According to r²SCAN+U, a (0 1 0) slab of orthorhombic Mn$_3$V$_2$O$_8$ has an E$_{surf}$ of 0.92 J/m².
According to DFT (r2SCAN), Ba3AlSb3 (Cmce) has a density of 4.87 g/cm³, an E$_{compound}$ − E$_{competing}$ phases of -38 meV atom⁻¹ and a crystal binding energy relative to isolated atoms of 3.61 eV atom⁻¹. Measurements on Ba3AlSb3 (Cmce) find a density of 4.998 g/cm³ (orthorhombic, calculated from the unit cell, X-ray diffraction).
At the B3LYP level, Mg8Hg7SiO16 (C2/m) shows an enthalpy of formation of -1.66 eV atom⁻¹.
At the DFT (r2SCAN) level, Ta$_3$GaC$_2$ (P6$_3$/mmc, No. 194) (spin-restricted) shows a density of 13.45 g/cm³, a crystal binding energy relative to isolated atoms of 7.59 eV atom⁻¹ and a DOS(E$_F$) of 0.081 per eV per atom.
At the DFT (r2SCAN) level, a (1 1 1) slab of Au$_2$CdSn (P2$_1$/m, No. 11) shows a WF of 4.32 eV.
According to DFT (r2SCAN), ScHf$_3$Si$_4$ (Pm, No. 6) has a surface energy of the most stable facet and termination of 1.35 J/m² and a work function Φ for the most stable facet and termination of 3.44 eV.
At the DFT (r2SCAN) level, Fe$_8$Ir (R$\bar{3}$, No. 148) (elements: metals) shows a formation energy of the most stable exchange antisite pair of 0.03 eV.
According to DFT (r2SCAN), Cu$_2$InAlSe$_2$S$_2$ (P1, No. 1) has an enthalpy of formation of -0.73 eV atom⁻¹.
According to the study of doping limits (r²SCAN, against HSE06's band edges), ordered CdSe$_{0.5}$S$_{0.5}$ (Pna2$_1$, No. 33) has a Fermi-level limit for hole doping, measured upward from the top of the valence band of -0.14 eV and an E$_C$ − E$_F$ at the n-type doping limit of -0.931 eV.
At the r²SCAN+rVV10 level, BiSiTe$_3$ (P$\bar{3}$1m, No. 162) shows a density of 6.09 g/cm³, an E$_{compound}$ − E$_{competing}$ phases of -37 meV atom⁻¹ and a crystal binding energy relative to isolated atoms of 3.17 eV atom⁻¹.
According to r²SCAN+rVV10, Sn2GeF8 (C2/m) has a density of 4.47 g/cm³, an E$_{compound}$ − E$_{competing}$ phases of 24 meV atom⁻¹ and a crystal binding energy relative to isolated atoms of 4.20 eV atom⁻¹.
At the DD-RSH-CAM with spin-orbit coupling level, α-AgVO3 (C2/c) shows a calculated lowest direct band-to-band transition energy minus band gap in DD-RSH-CAM of 0.20 eV.
According to DFT (r2SCAN), CaCu5-type LaNi5 (P6/mmm) has a mean atomic volume of 14.0 Å³/atom. When it is measured, the volume is 14.46 Å³/atom (diffraction).
At the RPBE level, Cu$_5$S$_4$ (I$\bar{4}$2m, No. 121) (remark: on (112)) shows an EDL capacitance calculated with the RPBE functional of 12.1 μF/cm² and a RPBE potential of zero charge U$_{PZC}$ of 0.60 V.
At the DFT (r2SCAN) level, Bi$_2$(SeO$_3$)$_2$(SeO$_4$) (C2/c, No. 15) shows an electronic contribution to the dielectric constant from r2SCAN of 4.14.
According to DFT (r2SCAN), Cd$_2$Si$_2$AsP$_3$ (C2, No. 5) has an enthalpy of formation of -0.27 eV atom⁻¹.